When HfMoFeCo3Al2 (space group Pmm2) is calculated with r²SCAN, the density is 8.81 g/cm3, the E_coh is 5.10 eV/atom and the density of states at the Fermi level is 0.267 per eV per atom.
When triclinic Si3B22C4 (space group P1) is calculated with r²SCAN, the shear modulus μ is 194 GPa and the elastic modulus is 449 GPa.
We ran r²SCAN+rVV10 on CuHg3AlO5 (space group P21) and found that its density is 9.36 g/cm3, its formation energy ΔEcp relative to the most competing phases is 35 meV/atom and its E_coh is 3.63 eV/atom.
When the (211) surface of Co3CuN (space group Pm-3m) is calculated with r²SCAN, the surface energy γ is 2.11 J/m2.
We ran r²SCAN+rVV10 on MnS2 (space group Pnnm) (no spin) and found that its formation enthalpy is -0.51 eV/atom. In experiments on MnS2 (Pa-3), the formation enthalpy is -210 kJ/mol (298 K, thermochemical tables).
We ran HSE on B2O2S (space group I41) and found that its calculated lowest direct bandgap is 6.13 eV.
We ran r²SCAN on the (1 0 0) surface of tetragonal Mn4VB3 (space group I4/mcm) and found that its vacuum work function is 4.01 eV.
We ran r²SCAN on monoclinic Ru3Ga4O12 (space group P2_1/c) and found that its max. atomic moment is 0.91 Bohr magnetons, its μ_0M_s is 0.00 T and its abs((N_↑ − N_↓)/(N_↑ + N_↓)) at EF is 0.00 %.